1. CaWO4 (space group #88), r²SCAN-relaxed geometry: G₀W₀@r2SCAN theoretical lowest direct bandgap 6.56 eV
2. Rb2In2(Te4O10)(TeO3)2 (space group #2): r2SCAN0 theoretical lowest direct bandgap 5.55 eV
3. α-KHF2: r2SCANh theoretical lowest direct bandgap 9.09 eV
4. CsYHgSe3 (space group Cmcm), on the r2SCAN+rVV10 structure: r2SCAN0 theoretical lowest direct bandgap 3.25 eV [expt.: band gap 2.54 eV (orthorhombic, single crystal, (001) face, measured on (001) crystal face)]
5. monazite EuPO4: PBE0 theoretical lowest direct bandgap 3.78 eV
6. benitoite-type BaTiSi3O9: r2SCAN0 theoretical lowest direct bandgap 6.28 eV
7. AsSeI (space group #14), geometry from r2SCAN plus rVV10 nonlocal correlation: CAM-B3LYP theoretical lowest direct bandgap 4.73 eV
8. delafossite LaCuO2: GGA-PBEsol theoretical lowest direct bandgap 2.38 eV
9. orthorhombic LaGaO3, r²SCAN-relaxed geometry: mTASK theoretical lowest direct bandgap 5.36 eV [expt.: band gap 4.4 eV (orthorhombic perovskite)]
10. monoclinic Cu2GeS3: GGA-PBEsol theoretical lowest direct bandgap 0.16 eV [expt.: band gap 1.59 eV (exciton photoluminescence)]
11. CsSnI3 (space group Pnma): LAK (remark: it relaxed far from the starting structure) theoretical lowest direct bandgap 1.34 eV
12. CsGdHgSe3 (space group #63), geometry from r2SCAN plus rVV10 nonlocal correlation: B3LYP theoretical lowest direct bandgap 2.67 eV [expt.: band gap 2.54 eV (orthorhombic, single crystal, (010) face)]
13. spinel CdSc2S4, r²SCAN-relaxed geometry: G₀W₀@r2SCAN, plus r2SCAN's shift by spin-orbit coupling theoretical lowest direct bandgap 2.44 eV [expt.: band gap 2.3 eV (spinel)]
14. chalcopyrite CdGeAs2, geometry from r2SCAN plus rVV10 nonlocal correlation: LC-ωPBE theoretical lowest direct bandgap 4.66 eV [expt.: band gap 0.53 eV]
15. Pb4V2O4(Se2O5)(SeO3)4 (space group Fdd2), on the HSE06 structure: HSE06 with spin-orbit coupling theoretical lowest direct bandgap 3.74 eV
16. CdMoTeO6 (space group P-421m): HSE06 theoretical lowest direct bandgap 4.66 eV [expt.: band gap 3.59 eV (tetragonal)]
17. Pb5Ge3O11 (space group #143): B3LYP theoretical lowest direct bandgap 4.20 eV [expt.: band gap 3.2 eV (single crystal, approximate)]
18. ScAlO3 perovskite (space group Pnma): revPBE theoretical lowest direct bandgap 4.74 eV
19. Tl4Nb2S11 (space group P-1), on the r2SCAN+rVV10 structure: PBE0 theoretical lowest direct bandgap 2.57 eV
20. α-NaVO3: r2SCAN0 theoretical lowest direct bandgap 6.14 eV [expt.: band gap 3.1 eV (powder, 295 K, diffuse reflectance)]
21. Mg3Sb2 (space group P-3m1): r2SCAN+rVV10 theoretical lowest direct bandgap 1.76 eV
22. CsH2PO4 (space group P21/m): r2SCANh theoretical lowest direct bandgap 6.99 eV
23. Bi4Si3O12 (space group I-43d): HSE06 theoretical lowest direct bandgap 5.45 eV [expt.: optical gap 4.35 eV (single crystal, transmission cut-off wavelength)]
24. Tl3CuNb2Se12 (space group #14): vdW-DF-cx theoretical lowest direct bandgap 0.91 eV